Computed values

We ran r2SCAN on Co5Si [P-62m] and found that its net magnetization is 1.3 μB/atom.

When MnAgIn2Te4 [I-42m] is calculated with GAM, the net magnetization is 0.6 μB/atom.

When Ni6CuAu [P2/m] is calculated with PBEsol, the net magnetization is 0.4 μB/atom.

We ran r²SCAN+SOC on NiAs-type CrS [P63/mmc] (on the lattice of NbS) and found that its net magnetization is 1.9 μB/atom.

When rhodochrosite (MnCO3) [R-3c] is calculated with LDA, the net magnetization is 0.0 μB/atom.

When Sc6CoNi [Cmmm] is calculated with r2SCAN (remark: doubtful), the net magnetization is 0.6 μB/atom.

We ran HSE06 on CrSi2 [P4/mmm] (remark: not the ground state) and found that its net magnetization is 0.6 μB/atom.

We ran HISS on Co2RuAl4 [R3m] and found that its net magnetization is 0.7 μB/atom.

When CeAu2Si2 [I4/mmm] is calculated with LDA, the net magnetization is 0.1 μB/atom.

When BaSr2Co3O6 [C2] is calculated with r²SCAN+rVV10, the net magnetization is 0.8 μB/atom.

When NiTaF6 [C2/m] (on the lattice of PdTaF6) is calculated with LDA, the net magnetization is 0.1 μB/atom.

When VHfPtSe6 [P3m1] is calculated with LDA, the net magnetization is 0.1 μB/atom.

We ran PBEsol on D019 WCo3 [P63/mmc] and found that its net magnetization is 0.2 μB/atom.

We ran PBEsol on CoNi4Cu3 [P3m1] (on the lattice of CoAg4Cu3) and found that its net magnetization is 0.5 μB/atom.

We ran r2SCAN on Ba2MnCrO6 [Fm-3m] (at 10 GPa) and found that its net magnetization is 0.5 μB/atom.

When MnMo7 [P4/mmm] (+0.8% biaxial strain in the (100) plane) is calculated with LDA, the net magnetization is 0.1 μB/atom.

When VSnSe3Te [C2/m] (on the lattice of VPtSe3Te) is calculated with PBEsol, the net magnetization is 0.1 μB/atom.

We ran TPSS on Ti2Pt6B [Fm-3m] and found that its net magnetization is 0.3 μB/atom.

When FePtNi14 [Amm2] (-2.25% biaxial strain in the (100) plane, other dimensions held) is calculated with HISS, the net magnetization is 0.9 μB/atom.

When RuCrAs2 [Pmc21] is calculated with vdW-DF-C09, the net magnetization is 0.6 μB/atom.

We ran r2SCAN on RhCo3Ag2 [Amm2] and found that its net magnetization is 1.1 μB/atom.

When alpha-O [C2/m] (+2% uniaxial strain along [010], other dimensions held) is calculated with LDA (remark: doubtful: a reported test of magnetic order or of stability may not show what is said of it), the net magnetization is 1.0 μB/atom.

We ran LDA on Mo2IrCo2Pt3 [Pmm2] and found that its net magnetization is 0.4 μB/atom.

When AlCo3 [Pm-3m] (+1.5% biaxial strain in the (001) plane) is calculated with SCAN, the net magnetization is 1.1 μB/atom.

We ran r2SCAN on Pt2FeSi [Fmmm] and found that its net magnetization is 0.7 μB/atom.

When Ca2Cr2O5 [P4/mmm] (on the lattice of Ca2Ti2O5) is calculated with OFR2, the net magnetization is 0.7 μB/atom.

When BaSrFe4O8 [P-31m] is calculated with BEEF-vdW (remark: not the ground state), the net magnetization is 1.4 μB/atom.

We ran PBEsol+SOC on URuGa5 [P4/mmm] (remark: not the ground state) and found that its net magnetization is 0.1 μB/atom.

We ran r2SCAN on VNi2Si3 [Fmmm] and found that its net magnetization is 0.2 μB/atom.

We ran HSE06 on Co2B [I4/mcm] (+0.5% uniaxial strain along [110]) (remark: doubtful: the cells may differ in a second way, such as a distortion that only some of them made, so their differences needn't come from the stated change) and found that its net magnetization is 1.0 μB/atom. Experimentally, unstrained Co2B (I4/mcm) has a saturation moment per atom of 0.5222 μB (single crystal, easy-axis spontaneous magnetization from Arrott-Belov plots).

We ran PBEsol on VWFe [P4/nmm] and found that its net magnetization is 0.5 μB/atom.

When BeMn3Te4 [P-4m2] (on the lattice of BeZn3Te4) is calculated with HSE06, the net magnetization is 1.9 μB/atom.